Calculated properties

## tetragonal lithium metaborate
HSE06 results
calculated direct band gap: 9.30 eV
crystal density: 2.91 g/cc
signed distance to the hull of all other phases (positive above): -19 meV atom⁻¹
observed: LiBO2 (P21/c): optical gap 7.56 eV (vacuum-UV transmission cutoff), density 2.223 g/cm³ (298 K)

## orthorhombic NaPbAt<sub>3</sub> (space group No. 44)
HSE06 results
calculated direct band gap: 2.33 eV

## orthorhombic copper(II) chloride (space group No. 58)
HSE06 results
calculated direct band gap: 2.93 eV

## tetragonal mercury indium selenide (space group No. 111)
HSE06 results
calculated direct band gap: 1.51 eV
observed: HgIn2Se4 (I-4): band gap 1.58 eV (experimental column of Table 2)